DFT results

crystal, symmetry, case, functional, remark, result, observed
ε-InSe, P-6m2, "sheet, 3 layers", PBE+D3(BJ), -, VBM depth below vacuum 5.5 eV, -
beta-NaFeO2-type LiGaS2(100) slab, -, slab thickness = 9.8 Å, LDA, doubtful: it includes the strain energy of another functional's geometry, γ_surf 0.6 J m⁻², -
Mo3Ag2, C2/m, "(100) surface, 13.6 Å film", PBEsol, -, density of electronic states g(E) within roughly 0.2 eV on either side of the Fermi level 0.705 states/eV per atom, -
ZB InAs, -, -, r2SCAN, -, calculated energy band gap 0.0 eV, band gap = 0.36 eV
L10 AuAg(101) slab, "P4/mmm, tetragonal", slab thickness = 7.2 Å, PBE, -, γ_surf 0.7 J m⁻², -
orthorhombic InI(010) slab, "Cmcm, orthorhombic", slab thickness = 18.7 Å, PBE+SOC, -, γ_surf 0.0 J m⁻², -
tetragonal ScAg2(100) slab, "I4/mmm, tetragonal", slab thickness = 8.9 Å, PBEsol, doubtful: it includes the strain energy of another functional's geometry, γ_surf 1.6 J m⁻², -
tetragonal HfTaSi2, "P4/mmm, tetragonal", "neutral vacant Hf site (Va(Hf)), 32-atom supercell", r2SCAN, -, average outward relaxation of the first-neighbor shell around the defect -0.147 Å; displacement d_max of the most displaced host atom 0.149 Å, -
orthorhombic WSiGe, "Pmmn, orthorhombic", -, MACE-MPA-0 (machine-learned potential), -, formation energy from the elements -0.1 eV per atom, -
monoclinic SnSi4Ge5, "Cm, monoclinic", "neutral vacant Ge site (Va(Ge)) (site 2 of 5), 30-site supercell, all Δμ = 0 relative to the elemental phases", PBEsol, -, E_f 2.4 eV, -
AlGaMgO4, R3m, "N substituting for O (next to 1 Ga and 3 Mg), 25% N", PBE, -, a-axis length 3.145 Å; unit cell dimension c 26.95 Å; mean distance between the dopant and its 4 nearest neighbours 2.051 Å; relative variation of the volume per atom 3.395 %, -
Ir3Te5Se, Cm, -, r2SCAN, -, volume 23 Å³ per atom, -
tetragonal HfZrN2(110) slab, "P4/mmm, tetragonal", slab thickness = 6.8 Å, PBE, -, work function Φ 2.1 eV, -
LaCuAl3, I4mm, "(100) surface, 6.4 Å film", PBEsol, -, work function Φ 3.9 eV, -
GeSiO4, P21, -, SevenNet-0 (machine-learned potential), -, bulk modulus B_0 14 GPa, -
B2 SrCd, -, "K-on-Sr substitution (K(Sr)), 1 out of 16", PET-MAD-S 1.6 (machine-learned potential), -, substitution energy 0.9 eV, -